DFT results

- orthorhombic CaAg intermetallic (Cmcm): MACE-MPA-0 (machine-learned potential) mean atomic volume 27.4 A^3/atom [measured: volume 27.05 Å³/atom (diffraction)]
- zinc-blende SiGe: GGA-PBE mean atomic volume 22.1 A^3/atom
- CdHgSb2S4Cl2 (Pmn21): GGA-PBE mean atomic volume 24.9 A^3/atom
- body-centered cubic elemental potassium: GGA-PBEsol (remark: doubtful) mean atomic volume 69.2 A^3/atom [measured: volume 71.77 Å³/atom (66 K, diffraction)]
- tetragonal CsRbSnI₄Br₂ (I-4m2): GGA-PBEsol mean atomic volume 40.0 A^3/atom
- tetragonal KCdSb (potassium cadmium antimonide) (P4/nmm): SevenNet-l3i5 (machine-learned potential) mean atomic volume 33.2 A^3/atom
- orthorhombic CaCO₃ (calcium carbonate) (Pnma): GGA-PBE mean atomic volume 12.9 A^3/atom [measured: volume 11.35 Å³/atom (diffraction)]
- monoclinic Mg₂Zn₂HF₇ (Cm): GGA-PBE mean atomic volume 11.5 A^3/atom
- CdZnSnGeO6 (R3): GGA-PBE mean atomic volume 12.1 A^3/atom
- orthorhombic Sc₂InN₃ (scandium indium nitride) (Immm): r²SCAN mean atomic volume 11.8 A^3/atom
- Hg2Mg3S4Se (R3m): PET-OMat-S (machine-learned potential) mean atomic volume 25.3 A^3/atom
- rhombohedral antimony(III) selenide (R-3m): PBE+D3(BJ) mean atomic volume 26.2 A^3/atom [measured: Sb2Se3 (Pnma): volume 26.92 Å³/atom (diffraction)]
- monoclinic PtNiGeSi (P2₁/m): GGA-PBE mean atomic volume 14.6 A^3/atom
- rhombohedral CsPt₂Se₃ (cesium platinum selenide) (R-3m): LAK mean atomic volume 29.8 A^3/atom
- In2SeS (Pmn21): GGA-PBE mean atomic volume 27.3 A^3/atom
- rhombohedral NaYAsBr (R3m): PET-OMat-S (machine-learned potential) mean atomic volume 28.1 A^3/atom